| crystal | symmetry | system | experiment | functional | remark | calculated band gap [eV] |
|---|---|---|---|---|---|---|
| Tl₃AgAs₂Se₂ | #115 | - | - | DFT-HSE06 | - | 0.0 |
| B1 SrO | - | +0.8% biaxial strain in the (001) plane | unstrained SrO (Fm-3m): band gap = 5.7 eV | DFT-HSE06 | - | 4.7 |
| wurtzite MgSe | - | - | MgSe (zinc blende, F-43m): band gap = 4.05 eV (300 K) | DFT-HSE06 | - | 3.6 |
| PtSnS₃Se | #8 | +3% uniaxial strain along [001] | - | HSE06+D3(BJ) | - | 1.1 |
| MgFr₂Te₂ | #72 | - | - | DFT-PBEsol | - | 1.8 |
| PbFI | #129 | - | - | DFT-HSE06 | - | 3.1 |
| CuS | #131 | - | - | DFT (LDA) | - | 0.0 |
| ThCr2Si2-type Co₂LaP₂ | - | at 4 GPa | Co2LaP2 (I4/mmm) at ambient pressure: band gap = 0 eV (a metal, no gap) | DFT-HSE06 | - | 0.0 |
| Ag₂Pt₅Pd | #71 | -0.8% uniaxial strain along [001] | - | WC | - | 0.0 |
| AlPtV | #216 | on the lattice of TaPtAl | - | WC | doubtful: the gap is so narrow that the bands may be crossed or inverted | 0.1 |
| CaLaPd2As2 | P-3m1 | +3.6% uniaxial strain along [11-20], other dimensions held | - | HSE12s+SOC | - | 0.0 |
| SnCl₃Br | #31 | at 3 GPa | - | revM11 | - | 9.2 |
| Te | #221 | at 4.5 GPa | Te (P3121): band gap = 0.34 eV (at 10 K, by optical absorption, on a single crystal) | DFT-HSE06 | - | 0.0 |
| CsGeI3 | R3m | - | band gap = 1.6 eV | DFT-PBEsol | - | 0.4 |
| Au₂CaSiSTe₃ | #8 | - | - | GW (G0W0 from r2SCAN) | - | 1.4 |
| RhAu₇ | #225 | - | - | DFT-PBEsol | - | 0.0 |